Calculated properties

optB88-vdW gives TaP (P-6m2) a volume of 16.0 Å³ per atom. In experiments on SrMgF4 (P21), the volume is 13.31 Å³/atom (298 K, diffraction). GGA-PBE predicts that SrMgF4 (Cmc21) has a volume of 13.9 Å³ per atom.